HISS predicts that Y4STe5 (space group No. 12) (lattice parameters set to Sc4STe5 values) has a DOS within ~0.2 eV of EF of 0.156 states/eV per atom.
PBEsol gives PuTl3 (space group Pm-3m) a net magnetization of 0.00 μB/atom.
r2SCAN predicts that CdCoOS (space group P4/nmm) has a reflectance R at λ = 589 nm of 26.71 %, a refractive index n (λ = 589 nm) of 2.375, an optical extinction coefficient at a wavelength of 589 nm of 1.254, a refractive index n (λ = 193 nm) of 1.554 and an optical extinction coefficient at a wavelength of 193 nm of 1.292.
r2SCAN predicts that SrCaGeO4 (space group No. 63) (remark: doubtful) has a hole effective mass mh* harmonically averaged over directions of 1.337 m_0.
MACE-MPA-0+D3(BJ) (machine-learned potential) gives SnGeSSe3 (space group P21/m) (+3% biaxial strain in the (100) plane) an atomic volume of 23.6 A^3/atom.
HSE06 predicts that Cs2PdHg2Cl8 (space group No. 12) has a calculated smallest direct gap of 3.429 eV and a hole effective mass mh* harmonically averaged over directions of 2.361 m_0.
MACE-MPA-0 (machine-learned potential) gives Mg3Hg5S8 (space group R3m) a formation energy of -0.61 eV/atom.
r2SCAN predicts that kagome FeGe (+1.5% [0001] uniaxial strain) has an atomic volume of 14.9 A^3/atom. Measurements on unstrained FeGe (P213) find a volume of 12.89 Å³/atom (diffraction).
PBEsol predicts that In4SiS4 (space group Cc) (+2% uniaxial strain along [010]) has a hole effective mass mh* harmonically averaged over directions of 0.294 m_0, a strain energy Es of 0.745 meV per atom and a σ_uniaxial (tensile > 0) of 0.513 GPa.
DD-r2SCANH predicts that SrSnZr2O6 (space group No. 146) has a calculated smallest direct gap of 4.866 eV.
HSE06+D3(BJ) gives C4H11NO2Te (space group Pmn21) a me* of 0.93 m_0.
HSE06+D3 gives C18H8N4O2 (space group No. 12) (external pressure of 1 GPa) a lattice parameter a of 10.24 angstrom, a b of 15.79 angstrom, a c-axis lattice parameter of 3.702 angstrom, a ρ_calc of 1.738 g/cm^3, a mean nearest-neighbour distance of 1.199 angstrom and a minimum first-shell distance around C of 1.082 angstrom. In the lab, C18H8N4O2 (C2/m) shows a = 10.591, b = 16.035, c = 3.802 Å (296 K, X-ray diffraction, on the paper's own axes).
SevenNet-l3i5 (machine-learned potential) predicts that CaGaPb (space group No. 194) has an atomic volume of 27.4 A^3/atom.
r2SCAN predicts that LiCd2AlTe4 (space group No. 121) has an atomic volume of 32.5 A^3/atom.
rev-vdW-DF2 gives Sc2Se3 (space group Pnma) an isotropic shear modulus μ (Hill approximation) of 39.76 GPa, a Hill-averaged Young's modulus of 101.9 GPa, a median optical transition energy E_med of 3.127 eV, a Poisson's ratio (Voigt–Reuss–Hill average) of 0.281 and a longitudinal sound velocity vl (polycrystalline) of 5.018 km s⁻¹.
BEEF-vdW predicts that Zr2MoC2 (space group No. 187) has a formation energy of -0.50 eV/atom.
PBEsol predicts that Cu2CdSnS4 (space group No. 121) (lattice parameters set to Cu2MnSnS4 values) (remark: doubtful: the gap is so narrow that the bands may be crossed or inverted) has a calculated energy band gap of 0.10 eV. Measurements on unstrained Cu2CdSnS4 (I-42m) find a band gap of 1.45 eV.
PBEsol gives HgMoO4 (space group P2/c) an atomic volume of 12.9 A^3/atom. Measurements on HgMoO4 (C2/c) find a volume of 13.58 Å³/atom (diffraction).
PBEsol predicts that Ta6GeSb (space group No. 200) has a formation energy of -0.16 eV/atom.
GAM predicts that MgCd2Zn2O5 (space group P1) has a me* of 0.18 m_0.
HSE06+D3 gives C5FeO5 (space group No. 15) (remark: doubtful) a hole effective mass mh* harmonically averaged over directions of 6.789 m_0.
HSE06 gives NbRuFeIn (space group No. 216) (+3% (001) biaxial strain, out-of-plane dimension fixed) a calculated energy band gap of 0.89 eV.
CHGNet 0.3.0 (machine-learned potential) predicts that Hg4Se3Te (space group R3m) (+2% biaxial strain in the (0001) plane, other dimensions held) has a strain energy Es of 5.348 meV per atom and an average of the two in-plane principal stresses (tension taken as positive) of 1.474 GPa.
r2SCAN predicts that MgNiGaO4 (space group No. 74) has a reflectance R at λ = 589 nm of 19.04 %, a refractive index n (λ = 589 nm) of 2.315, an optical extinction coefficient at a wavelength of 589 nm of 0.670, a refractive index n (λ = 193 nm) of 1.303 and an optical extinction coefficient at a wavelength of 193 nm of 0.628.
r2SCAN predicts that TaRh (space group Pm-3m) (on the lattice of ScRh) has a mean nearest-neighbour distance of 2.786 angstrom and an average distance from the Ta site to its 8 nearest neighbors of 2.786 angstrom.
LDA predicts that AuCd2GaS4 (space group No. 121) (lattice parameters set to AgCd2GaS4 values) (remark: doubtful: the gap is so narrow that the bands may be crossed or inverted) has a calculated energy band gap of 0.14 eV.
optPBE-vdW gives TiNiGe (space group No. 189) (+1.6% (10-10) biaxial strain, out-of-plane dimension fixed) a DOS within ~0.2 eV of EF of 0.718 states/eV per atom, a strain energy Es of 7.363 meV per atom and an average of the two in-plane principal stresses (tension taken as positive) of 5.110 GPa.
HSE06 gives Pb2NiO3F (space group No. 129) a formation energy of -1.22 eV/atom.
LDA predicts that WTiSi2 (space group No. 31) has a DOS within ~0.2 eV of EF of 0.479 states/eV per atom.
mTASK gives SrSnO3 (space group No. 74) (+1.2% [010] uniaxial strain) (remark: doubtful) a hole effective mass mh* harmonically averaged over directions of 1.623 m_0.
PBEsol predicts that FeNi4Zn2Sn (space group P4/mmm) (remark: not the ground state) has a DOS within ~0.2 eV of EF of 0.737 states/eV per atom, a spin polarization near the Fermi level of -39.03 %, a highest spin moment of any atom of 2.782 μ_B, a magnetocrystalline anisotropy energy E_MCA (positive favors an easy axis) of 0.051 meV per atom, a magnetocrystalline anisotropy constant K (K > 0 for an easy axis) of 0.670 MJ/m³ and an orbital magnetic moment μL of the most magnetic species of 0.080 μ_B.
r2SCAN predicts that LuYTl6 (space group P4/mmm) has a DOS within ~0.2 eV of EF of 0.448 states/eV per atom.